Computed values

Within GGA-PBEsol, AuCu2Sn (space group No. 59) is found to have a volume of 15.4 Å³/atom. AlYO3 (space group No. 156) was studied in DFT-LDA, where its volume equals 11.4 Å³/atom. In experiments on AlYO3 (P63/mmc), the volume is 12.34 Å³/atom (diffraction). 19H-carborundum (+1.5% biaxial strain in the (11-20) plane) was studied in CHGNet 0.3.0+D3(BJ) (machine-learned potential), where its volume equals 10.4 Å³/atom. In experiments on unstrained SiC (P3m1), the volume is 10.34 Å³/atom (diffraction). Within PBE+D3, SrSbP (space group No. 129) is found to have a volume of 29.1 Å³/atom. YBi2O4Cl (space group P4/mmm) (+0.75% uniaxial strain along [001]) was studied in PET-MAD-S 1.6 (machine-learned potential), where its volume equals 16.8 Å³/atom. In experiments on unstrained YBi2O4Cl (P4/mmm), the volume is 16.46 Å³/atom (diffraction). AgNiAsCl (space group No. 160) (-0.75% biaxial strain in the (0001) plane) was studied in vdW-DF-cx, where its volume equals 17.6 Å³/atom. Within MACE-MPA-0 (machine-learned potential), Ni2Al5 (space group No. 139) (+1.2% uniaxial strain along [110]) is found to have a volume of 14.0 Å³/atom. Within PET-MAD-S 1.6 (machine-learned potential), In4GaP3Sb2 (space group R3m) is found to have a volume of 28.1 Å³/atom. ZrTiO4 (zirconium titanate) (space group No. 51) was studied in GGA-PBEsol, where its volume equals 12.8 Å³/atom. Within GGA-PBEsol, alpha-pentatantalum trisilicide (space group No. 140) is found to have a volume of 15.7 Å³/atom. When Ta5Si3 (I4/mcm) is measured, the volume is 15.76 Å³/atom (diffraction). CuAgCl2 (space group No. 115) (at 3 GPa) was studied in PBE+D4, where its volume equals 20.6 Å³/atom. Within GGA-PBE, PtPd2NiSi4 (space group No. 6) is found to have a volume of 14.6 Å³/atom. Within DFT-LDA, Bi2O2Se (bismuth oxyselenide) (space group No. 139) is found to have a volume of 18.3 Å³/atom. When Bi2O2Se (I4/mmm) is measured, the volume is 18.49 Å³/atom (diffraction). Within PET-MAD-S 1.6 (machine-learned potential), SrHfO3 (strontium hafnium oxide) (space group No. 74) (+1% uniaxial strain along [100]) is found to have a volume of 13.7 Å³/atom. Within GGA-PBE, MgYAuIn (space group No. 216) is found to have a volume of 22.4 Å³/atom. wurtzite AlN (space group P63mc) (at 2.5 GPa) was studied in GGA-PBE, where its volume equals 10.5 Å³/atom. Measurements on AlN (P63mc) at ambient pressure find a volume of 10.43 Å³/atom (diffraction).